First-principles data

Formula	Space group	Case	Functional	Remark	Result	expt.
SrPbBrCl3	Pmm2, no. 25	-	DFT-r2SCAN	-	mean electronic relative permittivity 3.622; long-wavelength refractive index (mean over directions) 1.903	-
Zr2CN4	P-3m1, no. 164	-	optB88-vdW	-	calculated band gap 1.98 eV	-
Ca2SnO4 (calcium orthostannate)	Pbam, no. 55	biaxial ε∥ = -3%, (001) plane	rigid-ion Morse (force field)	-	volume 12.7 Å³/atom	unstrained Ca2SnO4 (Pbam): volume 13.02 Å³/atom (diffraction)
Rb2ThAu2Te4	C2/m, no. 12	-	WC	-	calculated band gap 0.89 eV	-
SnGe5	Imm2, no. 44	-	DFT (LDA)	without LO-TO splitting	top optical phonon 285 cm-1	-
CoCu7	Fmmm	-	DFT-PBEsol	-	longitudinal speed of sound in a polycrystal 5.275 km/s; transverse speed of sound in a polycrystal 2.631 km/s; elastic Debye temperature 392.8 K	-
InCu	P63/mmc	-	DFT-PBEsol	-	density of states within about 0.2 eV of the Fermi level 0.440 states/eV per atom; mean Fermi velocity 10.28 10⁵ m/s	-
YS2 (yttrium disulfide)	C2/m, no. 12	-	RS-DDH	-	calculated band gap 3.02 eV	-
ZnCd4S4Te	I-4	-	MACE-MPA-0 (machine-learned potential)	-	energy of formation -0.61 eV/atom	-
HgCd3STe3	Amm2, no. 38	-	DFT-r2SCAN	-	volume 32.8 Å³/atom	-
BeZnSn2P2As2	P1, no. 1	-	DD-r2SCANH	-	calculated smallest direct gap 1.574 eV	-
SrIr2As2	I4/mmm, no. 139	-	HISS	-	volume 19.8 Å³/atom	-
InGaAl2N4	R-3m	-2% uniaxial strain along [0001]	DFT-PBEsol	-	volume 9.5 Å³/atom	-
ScMnFeCo3	R3m	-	DFT-r2SCAN	-	energy of formation -0.26 eV/atom	-
CsRb2YI6	R3, no. 146	-	rev-vdW-DF2	doubtful	mean electron mass 2.55 m_e	-
ZnZr3Ti2	P4/mmm, no. 123	at the lattice parameters of MgZr3Ti2	DFT-PBEsol	-	resistivity times mean free path, ρλ (along c) 23.86 10⁻¹⁶ Ω m²	-